HSE12s gives Al3N2P (Cmc21) (keeping the Ga3N2P lattice) a computed Eg^dir of 3.655 eV.
r²SCAN gives CoTaW2 (Fm-3m) (remark: not the ground state) a volume per atom of 15.3 A^3/atom.
DD-r2SCANH gives face-centered cubic argon a computed electronic band gap of 14.45 eV. When it is measured, the band gap is 14.19 eV (fcc).
GGA-PBEsol predicts that CdH10K6Zn (I-42m) (+2% (001) biaxial strain) has an electron effective mass m* of 0.61 mₑ.
EAM (force field) gives Al2CoPt2 (Imm2) (remark: without LO-TO splitting) a highest Γ-point phonon frequency of 303 cm-1.
r²SCAN predicts that NiF3 (nickel trifluoride) (Pm-3m) (remark: doubtful) has a total magnetic moment per atom of 0.25 μ_B/atom.
GGA-PBEsol gives VMn2Ge (P4/mmm) (+1.2% biaxial strain in the (100) plane) a total magnetic moment per atom of 0.24 μ_B/atom.
rev-vdW-DF2 gives Hf3Se7SnTe (P3m1) (+2.4% biaxial strain in (0001), no Poisson relaxation) (remark: doubtful: the average over energy may be far from the value at the Fermi level itself, and can even change the other way) a density of states N(E) averaged over approximately EF ± 0.4 eV of 0.191 states/eV per atom.
PET-OMAD-S (machine-learned potential) gives Hf5As4 (I4/m) a lowest zone-centre optic mode frequency (negative when imaginary) of 66.94 cm-1.
r2SCAN+rVV10 predicts that Ba2CrNbO6 (Fm-3m) (uniaxially strained by +1.6% along [111], zero transverse strain) (remark: not the ground state) has an electron effective mass m* of 0.62 mₑ.
BEEF-vdW gives PdPbI6 (R-3m) a density of states N(E) averaged over approximately EF ± 0.2 eV of 0.540 states/eV per atom.
GGA-PBEsol predicts that In3Ni4Y2 (P-3m1) has an E_form of -0.35 eV/atom.
HSE predicts that AgBiCuK4Sb (Cm) (uniaxial strain ε = +1% along [001]) has a computed electronic band gap of 1.53 eV.
PET-MAD-S 1.6 (machine-learned potential) gives AgAuLa2O4 (P-1) (uniaxial strain ε = +1% along [010]) an elastic strain energy of 0.403 meV per atom and an applied uniaxial stress (σ > 0 for tension) of 0.729 GPa.
HSE12s predicts that Sc2ZrIn (P4/mmm) has a computed electronic band gap of 0.00 eV.
r²SCAN predicts that CoNb2Ru8Ta (Cm) (-1.5% (001) biaxial strain) has a density of states N(E) averaged over approximately EF ± 0.4 eV of 1.058 states/eV per atom, an elastic strain energy of 12.35 meV per atom and an average of the two in-plane principal stresses (tension taken as positive) of -9.366 GPa.
LMBJ gives Cu2MnSSe3Si (Cm) a maximum atom-resolved spin moment of 4.226 μ_B.
r2SCAN+rVV10 predicts that S2Se4Ta2V (P3m1) (remark: doubtful: the cells may be in different spin or electronic states, so their differences needn't come from the stated change) has a density of states N(E) averaged over approximately EF ± 0.2 eV of 0.569 states/eV per atom and a near-EF spin polarization of 10.90 %.
HSE06+BSE gives O10SSeSn2 (C2) (at 6 gigapascals) a binding energy Eb of the lowest-energy direct exciton of 0.876 eV and a refractive index at 589 nm including excitonic effects of 1.831.
r2SCAN+D3(BJ) predicts that C2N2Se2Zn (P21/c) has a mean Zn-site bond distance (CN = 4) of 2.283 Å.
r²SCAN predicts that HfTa2C (Cmmm) (+3% uniaxial strain along [100]) has a volume per atom of 16.3 A^3/atom.
HSE gives LaLi5 (F-43m) a bulk modulus B0 of 18 GPa.
HSE12 gives Au2S4W (I-42m) a computed electronic band gap of 1.45 eV.
MN12-SX predicts that 1T-HfSe2 (P-3m1) (+3% uniaxial strain along [0001], other dimensions held) has a computed electronic band gap of 1.33 eV. Experimentally, unstrained HfSe2 (P-3m1) has a band gap of 1.31 eV (20 K, transmittance and thermoreflectance).
HSE gives BaFeP2Pd (F222) an E_form of -0.83 eV/atom.
SCAN+rVV10 predicts that AgZn5 (Cmmm) has a density of states N(E) averaged over approximately EF ± 0.2 eV of 0.273 states/eV per atom.
HSE gives AgLaSb (P63/mmc) an E_form of -0.95 eV/atom.
OFR2 predicts that Co10FeNi (Pmm2) has a density of states N(E) averaged over approximately EF ± 0.4 eV of 0.907 states/eV per atom, a near-EF spin polarization of -60.13 % and a maximum atom-resolved spin moment of 2.544 μ_B.
HSEsol predicts that S3Se2TeTi3 (P3m1) (keeping the Mo3S3Se2Te lattice) has a computed electronic band gap of 0.00 eV.
GGA-PBEsol predicts that C2Si2U3 (I4/mmm) (remark: without LO-TO splitting) has a highest Γ-point phonon frequency of 753 cm-1.
HSE06+D3 gives N (nitrogen) (P63/mmc) (+2% (0001) biaxial strain) a computed Eg^dir of 9.387 eV. When N2 (Pa-3) is measured, the optical gap is 8.5 eV (film, 6 K, VUV absorption).
PBE0 predicts that CH2ClI (Pna21) (-0.5% (001) biaxial strain) has a computed electronic band gap of 5.35 eV.